Simulation summary

We ran vdW-DF3-opt2 on GeSb₂Te₄ (R3m) and found that its lowest zone-center optical phonon frequency (negative if imaginary) is 26.05 cm^-1. When BeHg₄S₄Se (R3m) is calculated with HSE, the calculated lowest direct band-gap energy E_dir is 0.439 eV. We ran GGA-PBEsol on RbPCl₆ (C2/m) and found that its v_t (polycrystal) is 1.130 km s⁻¹ and its Debye temperature derived from elastic moduli is 123.8 K. We ran N12 on pyrite-type SiN₂ (+2% uniaxial strain along [111], other dimensions held) and found that its calculated bandgap energy is 5.1 eV. When unstrained Ga2S3 (Cc) is measured, the volume is 21.34 Å³/atom (294 K, diffraction). We ran SCAN+rVV10 on monoclinic Ga2S3 (Cc) (+2.4% biaxial strain in the (001) plane) and found that its volume per atom is 22 Å^3/atom. We ran GGA-PBEsol on HgGa2S2Se2 (C2) (at 3 GPa) (remark: doubtful) and found that its relative permittivity ε_r (electronic contribution, averaged over directions) is 8.260 and its n_avg (long-wavelength limit, mean over directions) is 2.874. We ran PET-OMat-S (machine-learned potential) on Ru₂CoAl₃ (P4/mmm) and found that its G_H is 99.41 GPa, its E_Hill is 252.9 GPa, its stiffness matrix element C11 is 276.2 GPa, its stiffness matrix element C12 is 130.2 GPa, its stiffness matrix element C13 is 138.8 GPa and its stiffness matrix element C33 is 298.9 GPa. We ran WC on cubic KTaO₃ (-0.75% biaxial strain in the (110) plane) and found that its ΔE vs. the undeformed cell is 1.907 meV per atom and its mean in-plane stress σ_∥ (positive = tensile) is -3.210 GPa. In the lab, TaSe2 (R3m) shows a = 3.437 Å (3R) and a density of 8.6 g/cm³ (3R). We ran r²SCAN+D3(BJ) on 3R-TaSe₂ and found that its lattice parameter a is 3.447 Å, its unit-cell parameter c is 19.30 Å, its mass per unit volume is 8.498 g cm⁻³, its average distance from each atom to its closest neighbor is 2.591 Å, its minimum distance from Se to its nearest neighbors is 2.590 Å and its d_max from Se to its first coordination shell is 2.593 Å. When ordered Ge₀.₂₅Si₀.₇₅ (Cmme) is calculated with SOGGA, the volume per atom is 22 Å^3/atom. Experimentally, NbRu2Al (Fm-3m) has a volume of 14.43 Å³/atom (diffraction). When NbRu2Al (Fm-3m) is calculated with r²SCAN, the volume per atom is 15 Å^3/atom. When Ta₂O₅ (Pmmn) (+2% uniaxial strain along [001]) is calculated with r²SCAN, the highest Γ-point phonon frequency of the simulation cell is 1002 cm^-1, the ΔE vs. the undeformed cell is 4.954 meV per atom and the σ (uniaxial, tension positive) is 5.344 GPa. We ran PET-OMat-S (machine-learned potential) on RhCu₂ (C2/m) and found that its lowest zone-center optical phonon frequency (negative if imaginary) is 115.8 cm^-1. We ran PBE0 on BaSrZnN₂ (I4mm) and found that its calculated bandgap energy is 2.2 eV. When AgCuAl₆ (Fm3̄m) is calculated with r²SCAN, the volume per atom is 16 Å^3/atom. We ran WC on SrYPt₂ (Amm2) and found that its calculated bandgap energy is 0.0 eV.